- InGa6P5As2 in R3m, -2.25% uniaxial strain along [11-20], other dimensions held: r2SCAN (remark: without LO-TO splitting) highest zone-center phonon 389 cm-1
- monoclinic In2AlGaN3As in Cm, #8: LDA (remark: doubtful: it includes the strain energy of another functional's geometry) formation energy -0.4 eV/atom
- trigonal InAl3SbAs3 in P3m1, #156, +3% biaxial strain in the (10-10) plane: DD-RSH-CAM calculated smallest direct gap 0.775 eV
- rhombohedral GaAl3BAs5 in R3m, #160, +0.75% biaxial strain in the (0001) plane: HSE06 lowest optical phonon at the zone centre (negative if imaginary) 50.93 cm⁻¹
- tetragonal FrCs4HBr4 in I4/m, #87, +3% uniaxial strain along [100]: r²SCAN+rVV10 energy relative to the unstrained cell 2.028 meV/atom, uniaxial stress, positive in tension 0.477 GPa
- trigonal SnGe4Si7 in P3m1, #156: HISS electron effective mass 0.26 m_e
- monoclinic SrPb5S6 in C2/m, #12, at 1.5 GPa: PET-OMAD-S (machine-learned potential) (remark: without LO-TO splitting) highest zone-center phonon 234 cm-1
- B3 beryllium selenide, -2.4% biaxial strain in the (111) plane: PBEsol lowest optical phonon at the zone centre (negative if imaginary) 527.2 cm⁻¹
- tetragonal sodium tetrathiotantalate in I-42m, #121: SevenNet-0 (machine-learned potential) bulk modulus 22 GPa
- tetragonal KNa2BiO4 in I-42m, #121: PBEsol+D3(BJ) calculated band gap 1.5 eV
- trigonal Mg2Pb2SSe3 in P3m1, #156: rVV10 formation energy -0.8 eV/atom
- tetragonal Zn4NiAu in P4/mmm, #123, on the lattice of Pt4NiAu: PBEsol density of states within about 0.2 eV of the Fermi level 0.377 states/eV per atom
- Na7TaO6 in R3: DD-RSH-CAM calculated smallest direct gap 6.435 eV
- orthorhombic Ba2Pt2SnSbGe4 in Amm2, #38: HSE06 highest zone-centre vibration of the computed cell 220.0 cm⁻¹, energy of mixing from BaPtSnGe2 and BaPtSbGe2 in the I4mm structure 2.533 meV/atom
- trigonal Ba3Au2Zn2As4 in P-3m1, #164, +1.5% uniaxial strain along [1-100]: AM05 calculated band gap 0.0 eV
- monoclinic HfZrS3Se in Pm, #6: rVV10 bulk modulus 38 GPa
- zinc blende cadmium(II) sulfide, +4.5% shear strain between [110] and [001]: r2SCAN (remark: doubtful: two programs disagree under PBEsol) mean lattice thermal conductivity at 300 K 14.63 W/(m K), mean lattice thermal conductivity at 300 K with a single isotope of each element 15.38 W/(m K) [experimental value: unstrained CdS (P63mc): thermal conductivity = 20 W/(m K) (283 K, handbook value)]
- monoclinic Ti2MoWS2Te6 in Cm, #8: SCAN+rVV10 (remark: doubtful: it includes the strain energy of another functional's geometry) energy of mixing from TiMoSTe3 and TiWSTe3 in the P3m1 structure -0.743 meV/atom
- hexagonal Ru2Si in P-62m, #189, on the lattice of Co2Si: r2SCAN lowest optical phonon at the zone centre (negative if imaginary) 153.3 cm⁻¹
- orthorhombic ZrHfN2 in Pmmn, #59: r2SCAN density of states within about 0.2 eV of the Fermi level 0.296 states/eV per atom, shear modulus (Hill average) 167.8 GPa, Young's modulus (Hill average) 418.1 GPa, Poisson's ratio (Hill average) 0.246, longitudinal speed of sound in a polycrystal 6.890 km/s, transverse speed of sound in a polycrystal 4.000 km/s
- tetragonal Ni5Ag in P4/mmm, #123, on the lattice of Ni5Cu: HSE06 calculated band gap 0.0 eV
- hexagonal SrIr3B2 in P6/mmm, #191, on the lattice of BaIr3B2: HSE06 calculated band gap 0.0 eV
- tetragonal Sr4Zn in I4/m, #87: HSE06 formation energy 0.0 eV/atom
- rhombohedral MnAlH6 in R-3, #148: r2SCAN (remark: doubtful: it relaxed to a cell whose proportions differ from the given one's by over 8%) volume 9 Å³/atom